Calculated properties

When rhombohedral Ti<sub>4</sub>C<sub>3</sub>N [R-3m] (-0.75% isotropic strain within the (0001) plane) is calculated with MACE-MPA-0 (machine-learned potential), the atomic volume is 9.9 A^3/atom.
We ran DFT-PBEsol on a 2D sheet of gallium(II) sulfide (biaxial in-plane strain ε = +3%) and found that its theoretical E<sub>gap</sub> is 1.66 eV.
We ran DFT-PBEsol on tetragonal Ti<sub>5</sub>Te<sub>4</sub> [I4/m] (external pressure of 4 GPa) and found that its average DOS within approximately ±0.2 eV of the Fermi level is 0.715 states/eV per atom.
We ran Stillinger-Weber (force field) on a 2D sheet of tungsten disulfide (biaxial in-plane strain ε = -1%) and found that its strain energy per atom is 2.813 meV atom⁻¹ and its mean in-plane stress (σ<sub>xx</sub> + σ<sub>yy</sub>)/2 (negative in compression) is -1.633 N/m.
When eta-Hf3N2 [R-3m] is calculated with DFT-PBE, the unit-cell parameter a is 3.218 Å, the c is 23.33 Å, the crystallographic density D<sub>x</sub> is 13.41 g/cm^3 and the ⟨d<sub>NN</sub>⟩ is 2.272 Å. Measurements on Hf3N2 (R-3m) find a = 3.206, c = 23.26 Å (ε, X-ray powder diffraction).
When a 2D sheet of hafnium diselenide is calculated with HSEsol, the theoretical E<sub>gap</sub> is 1.33 eV.
We ran PBE+U on orthorhombic Cs<sub>2</sub>Ni<sub>2</sub>As<sub>2</sub>O<sub>7</sub> [Imm2] and found that its atomic volume is 20.3 A^3/atom.
We ran DFT-r2SCAN on In2BSb3 [P-3m1] (+2% biaxial strain in the (11-20) plane, other dimensions held) and found that its ⟨d<sub>NN</sub>⟩ is 2.910 Å, its minimum first-shell distance around In is 3.372 Å and its longest center-to-vertex distance in the In coordination polyhedron is 3.656 Å.
We ran DFT-PBEsol on orthorhombic tridymite (silica) [C222<sub>1</sub>] (+1.5% isotropic strain within the (001) plane) and found that its atomic volume is 15.9 A^3/atom. Experimentally, unstrained SiO2 (C2221) has a volume of 15.08 Å³/atom (diffraction).
We ran DFT (LDA) on tetragonal ZrWO<sub>5</sub> [I4mm] and found that its CBM effective mass is 0.41 mₑ.
When AgMn3N [#115] is calculated with DFT-PBEsol, the average DOS within approximately ±0.4 eV of the Fermi level is 0.821 states/eV per atom and the largest on-site spin moment is 2.895 μ_B. Experiment gives AgMn3N (Pm-3m) an ordered moment of 3.1 μB (powder, for Mn, 4.2 K, neutron diffraction).
When CoRu [Cmcm] is calculated with PET-OMat-S (machine-learned potential), the ΔE<sub>f</sub> is 0.14 eV/atom.